Computed values

compound  space group  theory  atomic volume [Å³ per atom]  experimental value
monoclinic Na2CdSnSe4  Pc  r2SCAN+rVV10  30  -
ZrSb  P63/mmc  r2SCAN meta-GGA  26  -
cubic Sr2CrTaO6  Fm-3m  r2SCAN+U  12  -
tetragonal Rb2ScGaCl6  I4/m  r2SCAN+rVV10  29  -
tetragonal NaLiO6  I-42d  r2SCAN meta-GGA  12  -
orthorhombic Sr2Fe3O6Br  Fmm2  r2SCAN meta-GGA  19  -
Sr3Ge2N2  P21/m  DFT (PBE)  23  volume 22.34 Å³/atom (diffraction)
La2MgAg2  P4/mbm  r2SCAN meta-GGA  28  -